DFT results

| Formula | Space group | Case | Method | V/N [Å³/atom] | observed |
|---|---|---|---|---|---|
| CuSn5O6 | P4mm | - | PBE+D3(BJ) | 16.7 | - |
| beta-NiZn | Pm-3m | - | DFT (LDA) | 11.0 | volume 12.30 Å³/atom (diffraction) |
| rock-salt SiC | Fm-3m | +1% biaxial strain in the (001) plane | PET-MAD-S 1.6 (machine-learned potential) | 8.3 | unstrained SiC (R3m): volume 10.35 Å³/atom (diffraction) |
| W4S7Se | Pm | (001) plane strained biaxially by -2.4% | MACE-MPA-0+D3(BJ) (machine-learned potential) | 17.5 | - |